First-principles data

Formula	Symmetry	System	expt.	Functional	Result
tetragonal MgGa$_2$Zn$_2$	I4/mmm	-	-	DFT-PBEsol	ΔE$_f$ -0.05 eV/atom
rhombohedral BaCO$_3$	R3m	(0001) plane strained biaxially by -1%	unstrained BaCO3 (Pnma): volume 15.23 Å³/atom (diffraction)	HSEsol	V/N 14.6 Å³ per atom
Be4IrAl	F-43m	-	-	MS0	electron effective mass m* 0.23 m₀
Ca3SbBr3	Pm-3m	-	-	r²SCAN+D3(BJ)	orientationally averaged effective hole mass (harmonic average) 0.362 m₀
WTaRu6	P-6m2	-	-	hybrid DFT (HSE06)	theoretical energy gap 0.00 eV
hexagonal AgNi$_2$In	P6$_3$/mmc	-	-	SevenNet-0 (machine-learned potential)	ΔE$_f$ 0.05 eV/atom
CaScLi2Ga2	P-3m1	+4.5% biaxial strain in the (0001) plane	-	DFT (LDA)	V/N 20.6 Å³ per atom
monoclinic Sc$_2$SnS$_4$	C2/m	-	-	SOGGA	ΔE$_f$ -1.46 eV/atom